| Formula | Space group | System | Functional | Remark | Result | experiment |
|---|---|---|---|---|---|---|
| Cs2F6Mo | P-3m1, trigonal | neutral missing Cs atom, relative to the pure elements, supercell of 27 atoms | SCAN+rVV10 | doubtful: it includes the strain energy of another functional's geometry | formation energy 4.09 eV | - |
| SrCa2Al | P4mm | - | SevenNet-0 (machine-learned potential) | - | G_VRH 7.45 GPa; isotropic Young's modulus in the Voigt–Reuss–Hill (VRH) scheme 19.84 GPa; elastic constant C11 26.58 GPa; elastic constant C12 15.37 GPa; elastic constant C13 17.36 GPa; elastic constant C33 24.22 GPa | - |
| MgPt3O8 | R-3m | neutral Cu interstitial, 48-atom cell, from the pure elements | optPBE-vdW | doubtful: it includes the strain energy of another functional's geometry | formation energy -1.25 eV | - |
| InAlI4 | P21/m | neutral In vacancy, 24-atom cell | rVV10 | - | total spin moment per cell 1 μ_B; largest atomic spin magnetic moment 0.257 μ_B | - |
| linzhiite (iron disilicide) | - | - | r²SCAN | - | average volume per atom 12.2 Å3/atom | volume 12.88 Å³/atom (diffraction) |
| Co2Cu5 | R-3m, rhombohedral | (11-20)-oriented surface, thickness t = 5.0 Å | r²SCAN | - | electronic density of states near the Fermi level (within about 0.2 eV) 0.450 states/eV per atom; largest atomic spin magnetic moment 2.098 μ_B | - |
| BNaO4Ti | I-4, tetragonal | Cd atom occupying a Na lattice site, 1-in-5 replacement | HSE06 | - | a-axis length 4.974 Å; lattice parameter c 7.321 Å; mean dopant–neighbour distance over the 4 closest atoms 2.553 Å; ΔV_atom/V_atom 2.129 % | - |
| Au3BaIn3 | Pmmn, orthorhombic | - | HSE06 | - | electronic density of states near the Fermi level (within about 0.4 eV) 0.338 states/eV per atom | - |
| InNb3Ru4 | R-3m, rhombohedral | Zr atom occupying a Nb lattice site (8-fold site), 1-in-12 replacement | PBEsol | - | energy of substitution -0.86 eV | - |
| Ca5Ge3 | I4/mcm, tetragonal | Al atom occupying a Ge lattice site (9-fold site), 1-in-12 replacement | TM | doubtful: it includes the strain energy of another functional's geometry | energy of substitution 1.59 eV | - |
| beta-aluminium titanate | Cmcm, orthorhombic | Cu atom occupying an Al lattice site, 1-in-12 replacement | PET-OMat-S+D3(BJ) (machine-learned potential) | - | energy of substitution 7.27 eV | - |
| AlB2-type titanium diboride | - | Pb atom occupying a Ti lattice site, 1-in-8 replacement | PBEsol | - | energy of substitution 9.84 eV | - |
| CoCuNiTi | P4mm, tetragonal | - | AM05 | - | total magnetic moment per atom 0.02 μB per atom | - |
| S2Se4Sn2Ti | P-3m1, trigonal | Sc atom occupying a Ti lattice site, 1-in-4 replacement | rVV10 | doubtful: the moment doesn't fit the electron count, so bands are partly filled on this k-mesh | total spin moment per cell 0.555 μ_B; largest atomic spin magnetic moment 0.050 μ_B | - |
| Zr2RhNiCu2In2 | P-4m2 | neutral In-on-Ni antisite, 32-atom cell, from the pure elements | r²SCAN | - | formation energy 1.15 eV | - |
| CrLuO4 | I4_1/amd, tetragonal | (110)-oriented surface, thickness t = 4.9 Å | PBEsol+DMFT | - | largest paramagnetic-state d-shell local moment at long times 0.976 μ_B; max. instantaneous d moment 1.785 μ_B; quasiparticle mass enhancement 2.977 | - |